Computed values

According to HSE06 hybrid DFT, cubic ZnO2 has a calculated energy gap of 4.39 eV. Experiment gives ZnO2 (Pa-3) a band gap of 4.6 eV (nanostructure, optical absorption).

According to ωB97X, PbNb2O6 (#12) (under biaxial strain of -1.5% in the (001) plane) has a calculated energy gap of 8.76 eV.